[AM05] Au₃Mg (Pm3̄m, cubic): V/N = 17.2 A^3/atom [lab value: Au3Mg (Cmcm): volume = 16.92 Å³/atom (diffraction)]
[PW91] MgCd2ZnO4 (P3m1): calculated band gap = 0.20 eV
[PBEsol] cubic perovskite CaSnO3 (Pm-3m): calculated band gap = 1.34 eV [lab value: CaSnO3 (Pnma): optical gap = 4.44 eV (at an unstated temperature)]
[PBE] CoTe₂Zn (R3m, rhombohedral), +1.5% [11̄00] uniaxial strain: magnetic moment per atom = 0.48 μB/atom
[PBEsol] AlCoNi₂ (R3̄m, rhombohedral): enthalpy of formation = -0.12 eV/atom
[PBEsol] CuPt-ordered Al₀.₅Ga₀.₅As: bulk modulus B0 = 71 GPa
[PBEsol] CoNi₂Si₆ (P3̄m1, trigonal), biaxially strained by -4.5% in the (0001) plane: V/N = 12.0 A^3/atom
[PBEsol] YIn3N4 (Cmmm): V/N = 13.0 A^3/atom
[GLLB-SC] B₆N₅P (R3, rhombohedral): conduction-band effective mass = 0.43 m_0
[vdW-DF2] TiPBr (P-6m2), -0.75% biaxial strain in the (0001) plane: E_strain = 1.188 meV/atom, average in-plane stress (σxx + σyy)/2 (tensile > 0) = -1.016 GPa
[PET-OMat-S (machine-learned potential)] CaMnO₃ (R3̄, rhombohedral): Voigt–Reuss–Hill shear modulus = 60.82 GPa, Young's modulus E in the Hill approximation = 157.3 GPa, Poisson's ratio (Voigt–Reuss–Hill average) = 0.293, polycrystalline longitudinal sound velocity = 7.255 km s⁻¹, shear sound speed (polycrystalline) = 3.922 km s⁻¹, elastic-constant Debye temperature TD = 569.0 K [lab value: CaMnO3 (Pnma): Debye temperature = 648 K (calorimetric, from fit to heat capacity near 200 K)]
[PBE+U] BaCo₂Ge₂O₇ (Cmcm, orthorhombic): V/N = 15.7 A^3/atom
[PBE] InGa2As3 (Cm): calculated band gap = 0.00 eV
[LDA] Ge2BiSbTe5 (R3m), -1% biaxial strain in the (0001) plane: V/N = 29.1 A^3/atom
[PET-MAD-S 1.6 (machine-learned potential)] Ba₂F₁₂GePb (C2/m, monoclinic), -3% [010] uniaxial strain: V/N = 14.8 A^3/atom
[PET-OMat-S+D3(BJ) (machine-learned potential)] AlN₃Sc₂ (I4/mmm, tetragonal), biaxially strained by +1.2% in the (110) plane: lowest zone-center optical phonon frequency (negative if imaginary) = -52.87 cm-1
[PBE+D3] In2SeS (Pmn21), +1.6% biaxial strain in the (001) plane, other dimensions held: hole conductivity effective mass (directional harmonic mean) = 0.621 m_0
[GW (G₀W₀@PBE)] HfSiO4 (Cmmm): calculated band gap = 3.67 eV [lab value: HfSiO4 (amorphous): band gap = 6.0 eV]
[PBEsol] ordered In₀.₅Al₀.₅N (P3m1, trigonal): enthalpy of formation = -0.62 eV/atom
[PBEsol] O₅STi (Pnma, orthorhombic), +2% [010] uniaxial strain, lateral dimensions fixed: calculated band gap = 2.18 eV
[LDA] WC-type MoN, biaxially strained by +2.4% in the (0001) plane (remark: without LO-TO splitting): maximum zone-center phonon frequency (no LO-TO splitting) = 506 cm-1
[optB88-vdW] AsMn (P6₃/mmc, hexagonal), initialized in the P63/mmc phase: magnetic moment per atom = 1.35 μB/atom [lab value: saturation moment per atom = 1.7 μB (NiAs type)]
[PET-OMat-S (machine-learned potential)] AuPtTi₂ (P4/mmm, tetragonal): bulk modulus B0 = 154 GPa
[PBE0] Cd5S3Se2 (R3m), +2% biaxial strain in the (0001) plane: calculated minimum vertical band gap = 2.296 eV